At the rMS-RPBEl level, the (11-20) surface of RuPt (P-6m2) (5.5 Å film) shows a computed Eg of 0.00 eV.
At the BEEF-vdW level, the (10-10) surface of Sr2Zn6Ga3 (P-62m) (20.0 Å film) (remark: doubtful: it includes the strain energy of another functional's geometry) shows a surface energy γ of 0.70 J m⁻².
According to r²SCAN, a Ga_Sn center (site 4 of 4) in Pd3Au4AgSn8 (P-3m1) (1 in 24) has a lattice parameter along the a axis of 4.212 Å, a c lattice constant of 22.48 Å, an average nearest-neighbor distance at the 6-coordinate dopant site of 2.692 Å and a relative change in volume per atom of -0.613 %.
According to HISS, a N_O center (site 1 of 4) in HfVSi2O7 (C2) (1 in 21) has a computed largest spacing between adjacent energy levels near the Fermi level of 2.834 eV, a computed gap between the highest occupied and lowest unoccupied levels of 0.027 eV, a net magnetic moment of the simulation cell (spin only) of 8 μB and a maximum atom-resolved spin moment of 2.450 μB.
According to GGA-PBEsol, a Hf_Ti center in TiNb2Ga4 (I4/mmm) (1 in 4) has a substitution energy E_sub of -0.52 eV.
At the optB86b-vdW level, the (010) surface of CaInBr3 (Cmcm) (13.8 Å film) shows a computed Eg of 3.02 eV.
According to HSE, the (001) surface of Ag8In (I4/mmm) (8.3 Å film) has a computed Eg of 0.00 eV.
At the GGA-PBEsol level, Pr2CuO4 (I4/mmm) shows a lattice parameter along the a axis of 3.907 Å, a c lattice constant of 11.71 Å, a ρ of 7.604 g/cm³, an avg. NN distance rNN of 2.157 Å and a minimum interatomic distance of 1.954 Å. In the lab, it shows a = 3.962, c = 12.236 Å (293 K, neutron powder diffraction).
According to HSE, the (100) surface of MnPdNiGa (I-4m2) (9.5 Å film) (remark: doubtful: it includes the strain energy of another functional's geometry) has a surface energy γ of 1.51 J m⁻².
At the vdW-DF2 level, a P_Se center in Ba4BiSe2 (I41/amd) (1 in 8) (remark: doubtful: it includes the strain energy of another functional's geometry) shows a substitution energy E_sub of 0.93 eV.
At the HSE level, K4NaLiP2 (C2/m) shows a computed Eg of 1.17 eV.
According to LDA, Y8As3Te4S (R-3m) (remark: doubtful: it includes the strain energy of another functional's geometry) has an E_form of -1.67 eV/atom.
According to r²SCAN+SOC, Sc3Zr (P4/mmm) has a DOS near EF (about ±0.2 eV) of 1.477 states/eV per atom and a Fermi velocity averaged over the Fermi surface of 2.294 10⁵ m/s.
According to r²SCAN, the (10-10) surface of Sc4Ag2InAl (R-3m) (4.2 Å film) has an avg. NN distance rNN of 2.812 Å, a slab thickness d between the centres of the outermost atoms of 3.136 Å and a minimum interatomic distance of 2.681 Å.
According to GGA-PBEsol, the (100) surface of CaZrIr2Al (I-4m2) (8.4 Å film) has a surface energy γ of 1.51 J m⁻².
At the LDA level, a neutral H_i center in LaNi6Si4 (P-6m2) (33-atom cell, from the pure elements) (remark: doubtful: it includes the strain energy of another functional's geometry) shows an energy of formation of 0.13 eV.